crystal, symmetry, case, lab value, method, remark, result
Ga₄AlBN₆, No. 146, -, -, DD-RSH-CAM, -, calculated minimum direct band gap 4.554 eV
Ta₅Ga₆, No. 65, -, -, PET-MAD-S 1.6 (machine-learned potential), without LO-TO splitting, highest phonon wavenumber at q = 0 (without LO–TO splitting) 279 1/cm
ZrPd₅Ag₂, No. 139, -, -, PBEsol, -, cell volume per atom 15.6 Å3/atom
Ti₂TaSn, No. 131, -, -, r2SCAN, -, cell volume per atom 18.1 Å3/atom
CaFePdGe₂, No. 119, -, -, HSE06, not the ground state, enthalpy of formation -0.53 eV/atom
Zr₈In₄GaSn₃, No. 139, -, -, vdW-DF2, doubtful: it includes the strain energy of another functional's geometry, enthalpy of formation -0.08 eV/atom
C₁₃H₁₁Br₂N₂Sb, No. 8, -, "a = 7.781, b = 16.546, c = 5.573 Å (single crystal, 120 K, single-crystal X-ray diffraction, on the paper's own axes)", r2SCAN, -, lattice parameter a 8.006 Å; b-axis lattice constant 16.56 Å; lattice parameter c 5.757 Å; theoretical density 2.093 g/cm^3; mean nearest-neighbour distance 1.292 Å; lattice parameter β (conventional cell) 97.53 °
GaAs, No. 63, -, -, LDA, -, electronic DOS in a window of about ±0.4 eV centered on the Fermi energy 0.361 states/eV per atom
K₂HgSe₂, No. 12, -, -, PET-OMat-S (machine-learned potential), -, cell volume per atom 39.6 Å3/atom
In4B2N3As3, P3m1, -, -, PBEsol, -, cell volume per atom 16.6 Å3/atom
InBi, No. 129, -2% uniaxial strain along [110], unstrained InBi (P4/nmm): volume 29.88 Å³/atom (diffraction), r²SCAN-L, -, cell volume per atom 31.6 Å3/atom
MnFeGe₂, No. 123, on the lattice of MnFeSi2, -, LDA, -, electronic DOS in a window of about ±0.2 eV centered on the Fermi energy 0.849 states/eV per atom; mean magnitude of the group velocity on the Fermi surface 3.027 10⁵ m/s; electron spin polarization in an energy window around E_F -10.71 %; largest on-site spin moment 0.212 μ_B
Mg₂SiO₄, No. 164, -2.25% uniaxial strain along [1-100], "unstrained Mg2SiO4 (olivine): refractive index 1.651 (at 589 nm, mean index)", HSE12s, -, photon energy at which the absorption coefficient reaches 10 μm⁻¹ 8.198 eV; R(589 nm) 5.201 %; refractive index at 589 nm 1.591; extinction coefficient k at 589 nm 0.000; refractive index at 193 nm 1.721; extinction coefficient k at 193 nm 0.000
Pt₆Pd₅Si, No. 65, -, -, HISS, -, electronic DOS in a window of about ±0.4 eV centered on the Fermi energy 0.727 states/eV per atom
CuAlTiSe₄, No. 82, -, -, SevenNet-l3i5+D3(BJ) (machine-learned potential), -, cell volume per atom 23.0 Å3/atom
LiZr4In, Cmmm, -, -, r²SCAN+SOC, -, enthalpy of formation -0.12 eV/atom
TiMo₅Al₂, No. 115, -, -, SevenNet-l3i5 (machine-learned potential), -, enthalpy of formation -0.32 eV/atom
Ge₆SnTe₈, No. 148, -, -, r²SCAN+rVV10, -, enthalpy of formation -0.01 eV/atom
SnZnSe₂, No. 156, -, -, LC-ωPBE, -, calculated band gap E_g 4.88 eV
AuAsO₄, No. 15, -, -, HSE06, -, cell volume per atom 16.0 Å3/atom
CaAlF₅, No. 71, -, -, SevenNet-0 (machine-learned potential), -, Debye temperature (elastic) 502.4 K
Ta₄SnC₂As, No. 187, +1.6% biaxial strain in the (0001) plane, -, CHGNet 0.3.0 (machine-learned potential), -, strain energy per atom 1.568 meV/atom; avg. in-plane stress (+ = tension) 1.080 GPa
Hf₂ZrSnS₈, No. 1, -, -, GW (G0W0@PBEsol), -, calculated band gap E_g 1.09 eV
Cd₂Hg₂STe₃, No. 156, -, -, SevenNet-0 (machine-learned potential), -, lowest optical phonon frequency at Γ (imaginary shown as negative) 15.41 1/cm